Simulation summary

formula & symmetry & observed & functional & V/N [Å3/atom] \\
\hline
ordered Mg0.75Zn0.25Se0.5S0.5 & P4/mmm, #123 & - & PBEsol & 18.4 \\
Zn3SO2 & Cmc2_1, #36 & - & MACE-MPA-0 (machine-learned potential) & 14.5 \\
Heusler InAu2Sc & - & volume 18.73 Å³/atom (diffraction) & r2SCAN & 19.2 \\
CaSrPCl & P4/mmm, #123 & - & r2SCAN & 27.2 \\
ZnMg2Cd3S4Se2 & P3m1, #156 & - & SevenNet-0 (machine-learned potential) & 25.4 \\
Ag2Li3F5 & Immm, #71 & - & PBE & 12.1 \\
Pt2S2SeTe & P3m1 & - & PBE+D3(BJ) & 19.4 \\
chalcopyrite GaAgSe2 & I-42d, #122 & volume 24.42 Å³/atom (diffraction) & PBE & 25.7 \\
CuPd3 & Pm-3m & - & MEAM (force field) & 13.8 \\
NbHfN2 & C2/m, #12 & - & PBE & 11.2 \\
Sb4Se3Te3 & P-1 & - & PBEsol & 28.9 \\
ordered Si0.5Sn0.5 & Cm, #8 & - & PW91 & 27.9 \\